DFT results

r²SCAN predicts that a (10-12) slab of CaSiTeO6 (space group P6322, No. 182) has an ionization energy of 6.5 eV.
r²SCAN predicts that a (021) slab of TlPb2InSe4 (space group Cmmm, No. 65) has an ionization energy of 4.8 eV.
r²SCAN gives the (101) surface of BiInO3 (space group Pnma) an ionization energy of 5.1 eV.
r2SCAN+rVV10 gives a (100) slab of CuC2H6SeCl (space group P21/c, No. 14) an ionization energy of 4.2 eV.
r²SCAN predicts that a (010) slab of RuS2 (space group Pbca, No. 61) has an ionization energy of 5.1 eV.
r2SCAN+rVV10 predicts that a (100) slab of Sb2SiO5 (space group Cmc21, No. 36) has an ionization energy of 7.3 eV.
r²SCAN gives a (100) slab of TiV2O7 (space group Pa-3, No. 205) an ionization energy of 8.8 eV.
r2SCAN+rVV10 predicts that a (10-12) slab of SrAgAs (space group P63/mmc, No. 194) has an ionization energy of 3.4 eV.
When SnS (orthorhombic (GeS-type, Pnma)) is measured, the ionisation energy is 4.87 eV ((100) face, XPS secondary cut-off). r2SCAN+rVV10 gives a (100) slab of SnS (space group P213, No. 198) an ionization energy of 4.7 eV.
r²SCAN gives a (0001) slab of Be7SiN6 (space group R-3m, No. 166) an ionization energy of 5.5 eV.
r2SCAN+rVV10 predicts that a (102) slab of MgZn3Te4 (space group I-42m, No. 121) has an ionization energy of 5.6 eV.
r²SCAN predicts that a (101) slab of AgZn2AlO4 (space group I-42m, No. 121) has an ionization energy of 5.8 eV.
r2SCAN+rVV10 gives a (010) slab of GaAl2Sb3 (space group Cc, No. 9) an ionization energy of 5.0 eV.
r2SCAN+rVV10 predicts that a (0001) slab of Dy9S8F11 (space group P63/mmc, No. 194) (remark: 4f levels left out) has an ionization energy of 5.8 eV.
r²SCAN predicts that a (100) slab of TiGeO4 (space group Cmmm, No. 65) has an ionization energy of 7.8 eV.
r²SCAN predicts that the (100) surface of Ge3Si (space group I-42d) has an ionization energy of 5.0 eV.
r²SCAN predicts that a (010) slab of Cs2NaLiHfO4 (space group P-1, No. 2) has an ionization energy of 3.6 eV.
r²SCAN predicts that the (101) surface of Sc2Pt2GeTe (space group I-42d) has an ionization energy of 3.8 eV.
r2SCAN+U gives a (121) slab of CdMnO3 (space group Pnma, No. 62) an ionization energy of 6.5 eV.
r²SCAN gives the (001) surface of Cs2Cr2Te3 (space group P-1) an ionization energy of 2.5 eV.
r²SCAN gives a (100) slab of LaAsO4 (space group I41/amd, No. 141) an ionization energy of 7.4 eV.
r2SCAN+rVV10 predicts that a (110) slab of AuSbTe (space group C2/c, No. 15) has an ionization energy of 4.9 eV.
r2SCAN+rVV10 gives the (110) surface of (SF3)(BF4) (space group I-4) an ionization energy of 9.6 eV.
r2SCAN+rVV10 predicts that a (100) slab of C10H17 (space group P-1, No. 2) has an ionization energy of 4.7 eV.
r²SCAN predicts that the (101) surface of LaB3O6 (space group C2) has an ionization energy of 7.8 eV.
r²SCAN gives a (010) slab of Er2SnS5 (space group Imm2, No. 44) (remark: 4f levels left out) an ionization energy of 6.9 eV.
r²SCAN gives a (11-20) slab of NaY2MgIrH12 (space group R3m, No. 160) an ionization energy of 5.2 eV.
r²SCAN predicts that a (001) slab of In16O17 (space group I-4m2, No. 119) has an ionization energy of 6.5 eV.
r²SCAN gives the (111) surface of MgIr2O4 (space group Fd-3m) an ionization energy of 5.7 eV.
r²SCAN gives a (112) slab of Sc4Zr3O12 (space group P-1, No. 2) an ionization energy of 6.7 eV.
r2SCAN+rVV10 predicts that a (100) slab of SOF2 (space group P21, No. 4) has an ionization energy of 8.3 eV.
r²SCAN predicts that a (001) slab of CaTiNiPtBi2 (space group I212121, No. 24) (spin polarization neglected) has an ionization energy of 4.0 eV.